First-principles data

crystal; symmetry; system; method; remark; result; measured
EuAl2Ge2; P-3m1; (11-20) surface, 4.2 Å film; HSE06; -; maximum atom-resolved spin moment 6.958 μB; -
Sc3Hf2ZrN6; C2/m; Bi_{Sc} (site 2 of 2), sublattice concentration 1/12; r2SCAN; -; "cell parameter a 5.567 Å; b 9.639 Å; cell length c 5.586 Å; ⟨d⟩ from the doped site to its 6 NNs 2.392 Å; volume change per atom 1.985 %"; -
Pd2Te3(10-10); P-3m1; 14.2 Å thin film; MACE-MPA-0 (machine-learned potential); -; surface energy per unit area 0.33 J m-2; -
FePt3; P4/mmm; W_{Fe}, sublattice concentration 1/8; PBEsol; -; substitution energy E_sub -0.64 eV; -
H2P2ZrO6; P-3; two-dimensional crystal, 1-layer slab; r2SCAN; -; ionization energy 7.18 eV; -
SrPt2CuGa; I-4m2; -; PBEsol; -; calculated energy band gap 0.00 eV; -
nickel monosilicide(110); Pmmn; 8.8 Å thin film; r2SCAN+rVV10; -; electron work function 4.90 eV; NiSi (Pnma): work function = 4.82 eV
lead diselenide; I4/mcm; substitutional vanadium impurity at the Pb site, x_V = 6.25%; TM; doubtful: the moment doesn't fit the electron count, so bands are partly filled on this k-mesh; "total spin moment ms of the cell 2 μB; maximum atom-resolved spin moment 1.847 μB"; -
CuIn2PSe2(100); I-4m2; 10.3 Å thin film; HSE06; -; calculated Eg^dir 0.549 eV; -
ZrS2; P21/m; (100) surface, 14.4 Å film; HSE06; -; calculated energy band gap 1.98 eV; bulk ZrS2 (1T, P-3m1): band gap = 1.7 eV
Hf2SnGeO8; C2/m; -; HSE06; -; "calculated width of the largest electronic gap close to EF 3.763 eV; calculated E_LUMO − E_HOMO 3.763 eV"; -
UBiTe; P4/nmm; neutral U vacancy, 24-atom cell, from the pure elements; r2SCAN; -; formation enthalpy 3.30 eV; -
germanium diselenide; I-42d; -; r2SCAN; -; "cell parameter a 5.958 Å; cell length c 9.535 Å"; a = 5.731, c = 9.691 Å (powder X-ray diffraction)
Lu8O8H5F3; R3m; -; PBEsol; -; E_form -2.86 eV per atom; -
WV2O6; P4_2/mnm; -; vdW-DF-cx; -; "DOS near EF (about ±0.4 eV) 0.511 states/eV per atom; near-EF spin polarization 77.05 %; maximum atom-resolved spin moment 1.661 μB"; ordered moment = 0.9 μB (for V, neutron powder diffraction)
Ga4Al3As6Sb; R3m; -; LC-ωPBE; -; "calculated width of the largest electronic gap close to EF 5.139 eV; calculated E_LUMO − E_HOMO 5.139 eV"; -
CaNi2In2; I4/mmm; Ca_{In}^0, 25-atom simulation cell; PBEsol; -; DOS near EF (about ±0.4 eV) 0.611 states/eV per atom; -
Mn2CoAl; F-43m; Zn substituting for Al, 25% Zn; PBEsol; doubtful: the moment doesn't fit the electron count, so bands are partly filled on this k-mesh; "total spin moment ms of the cell 7.24 μB; maximum atom-resolved spin moment 2.515 μB"; -
MoInO4(001); P2_1/c; 7.3 Å thin film; LDA; -; maximum atom-resolved spin moment 0.000 μB; -
Sr2Bi3; Pnna; (001) surface, 9.9 Å film; PBEsol; doubtful: the cells may differ in a second way, such as a distortion that only some of them made, so their differences needn't come from the stated change; surface energy per unit area 0.69 J m-2; -
chalcopyrite copper indium telluride; -; Co_{Cu}, sublattice concentration 1/8; PBEsol; doubtful; substitution energy E_sub 0.92 eV; -
CaMnGe2O7; C2; F_{O} (site 2 of 4), sublattice concentration 1/21; PBEsol; -; "total spin moment ms of the cell 10 μB; maximum atom-resolved spin moment 3.222 μB"; -
Ag2TlInS4; I-4; -; WC; -; volume 24.8 A^3/atom; -
SbAsAg2Se4; P2/m; -; PET-OMat-S (machine-learned potential); -; mixing enthalpy with respect to R-3m SbAgSe2 and R-3m AsAgSe2 7.462 meV atom⁻¹; -
tin sesquiselenide; R-3c; -; vdW-DF-cx; -; DOS near EF (about ±0.2 eV) 0.652 states/eV per atom; -
Ca2Ga3Al; Cm; -; r2SCAN; -; E_form -0.53 eV per atom; -
Sc4GaC2Bi(11-20); P-6m2; 6.7 Å thin film; r2SCAN+D3(BJ); -; electron work function 2.99 eV; -
BaMnP; P4/nmm; -; PBEsol+SOC; -; "DOS near EF (about ±0.2 eV) 0.654 states/eV per atom; maximum atom-resolved spin moment 1.593 μB; maximum on-site orbital magnetic moment (absolute value) 0.025 μB"; -
SrCu2O3; Cmmm; Cd_{Sr}, sublattice concentration 1/6; r2SCAN; -; substitution energy E_sub 4.48 eV; -
TiVInC; P-3m1; Zn substituting for In, 1 in 8; r2SCAN+rVV10; -; DOS near EF (about ±0.4 eV) 0.489 states/eV per atom; -
BaSr2Te3; C2/c; -; MACE-MPA-0 (machine-learned potential); -; Debye temperature (elastic) 200.2 K; -
Rb2CrF5; P4/mmm; V_{F}^0 (5-fold site), 32-atom simulation cell; DD-r2SCANH; -; "calculated width of the largest electronic gap close to EF 6.458 eV; calculated E_LUMO − E_HOMO 6.458 eV; total spin moment ms of the cell 1 μB; maximum atom-resolved spin moment 3.226 μB"; -